DFT results

mBJ run on BaHfSi₃O₉ (P6̄c2, hexagonal), under biaxial strain of +1.6% in the (0001) plane, other dimensions fixed (remark: doubtful) finished: CBM effective mass = 2.45 m₀
HSE06@PBE run on BaCaHf2O6 (P4/mmm), at 9 GPa finished: calculated smallest valence-to-conduction band gap at the same k-point = 5.560 eV
LDA run on Li2AgPb (F-43m) finished: average volume per atom = 17.4 A^3/atom [measured: volume = 18.61 Å³/atom (diffraction)]
Stillinger-Weber (force field) run on HgZnTe₂ (P4̄m2, tetragonal) finished: average volume per atom = 30.9 A^3/atom
SCAN run on K2PtC2 (P-3m1), +3.6% shear strain between [11-20] and [1-100] finished: calculated smallest valence-to-conduction band gap at the same k-point = 0.910 eV
GW (G0W0 from PBE) run on GeSiO₄ (Cmmm, orthorhombic), biaxially strained by +1.6% in the (001) plane finished: calculated energy gap = 4.83 eV
MACE-MPA-0+D3(BJ) (machine-learned potential) run on ZrGeO₄ (zirconium germanate) (P4̄2₁m, tetragonal) finished: B0 = 190 GPa [measured: ZrGeO4 (I41/a): bulk modulus = 238 GPa (high-pressure angle-dispersive powder X-ray diffraction)]
GGA-PBEsol run on Cu₂CoSnTe₄ (C2, monoclinic) finished: heat of formation = 0.15 eV atom⁻¹
rigid-ion Morse (force field) run on GeSi3O8 (Immm), +1.5% biaxial strain in the (010) plane finished: minimum optical phonon frequency ω_min at the Γ point (imaginary modes negative) = 56.09 1/cm
GGA-PBEsol run on mu-Nb6Co7 (R-3m), +1% biaxial strain in the (0001) plane finished: magnetic moment per atom = 0.10 Bohr magnetons per atom
r²SCAN run on Sr₃MgO₄ (P4/mmm, tetragonal), in the Ca₃MgO₄ lattice finished: B0 = 215 GPa
PBE+D3(BJ) run on CdCl2-type CdBr2 (R-3m) finished: average volume per atom = 29.0 A^3/atom
LAK run on BaPbZr₂O₆ (Pmm2, orthorhombic), uniaxial [001] strain of +1.6% finished: calculated smallest valence-to-conduction band gap at the same k-point = 4.331 eV
SevenNet-l3i5 (machine-learned potential) run on Cd₂SO₄ (P2/c, monoclinic) (remark: doubtful: it relaxed to a cell whose proportions differ from the given one's by over 8%) finished: minimum optical phonon frequency ω_min at the Γ point (imaginary modes negative) = 25.97 1/cm
PET-OMat-S+D3(BJ) (machine-learned potential) run on InGaSeTe (P-6m2) finished: Voigt–Reuss–Hill shear modulus = 15.59 GPa, Young's modulus (Voigt–Reuss–Hill average) = 39.39 GPa, elastic tensor component C11 = 66.33 GPa, elastic tensor component C12 = 20.77 GPa, elastic tensor component C13 = 11.38 GPa, elastic tensor component C33 = 40.54 GPa
r²SCAN run on 14H-silicon carbide (P3m1, trigonal), uniaxial [11̄00] strain of -0.8% finished: average volume per atom = 10.3 A^3/atom [measured: unstrained SiC (P3m1): volume = 10.35 Å³/atom (diffraction)]
GLLB-SC run on SnO (tin monoxide), two-dimensional crystal finished: calculated smallest valence-to-conduction band gap at the same k-point = 4.507 eV
PET-OMAD-S (machine-learned potential) run on Ge₅SiN₈ (I4̄, tetragonal), biaxially strained by -1% in the (001) plane finished: elastic strain energy = 1.706 meV per atom, direction-averaged in-plane stress σip (positive for tension) = -2.493 GPa
PET-OMat-S (machine-learned potential) run on Ag₃CuIn₈ (C222, orthorhombic), uniaxial [100] strain of -1.6% (remark: doubtful: it relaxed to a cell whose proportions differ from the given one's by over 8%) finished: average volume per atom = 22.6 A^3/atom
PET-MAD-S 1.6+D3(BJ) (machine-learned potential) run on tsumoite (bismuth monotelluride), biaxially strained by -3% in the (0001) plane finished: average volume per atom = 34.1 A^3/atom [measured: unstrained BiTe (P-3m1): volume = 33.94 Å³/atom (diffraction)]
GGA-PBEsol run on M'-LuTaO4 (P2/c) finished: average volume per atom = 11.5 A^3/atom [measured: volume = 11.92 Å³/atom (diffraction)]
PBE+D4 run on Li₆S₂HCl (C2, monoclinic) finished: calculated energy gap = 3.34 eV
LDA run on HfTiGe₂ (Pmma, orthorhombic) (remark: without LO-TO splitting) finished: highest-frequency Γ mode without LO–TO splitting = 277 1/cm
MACE-MPA-0 (machine-learned potential) run on TiWO₅ (I4mm, tetragonal) (remark: without LO-TO splitting) finished: highest-frequency Γ mode without LO–TO splitting = 919 1/cm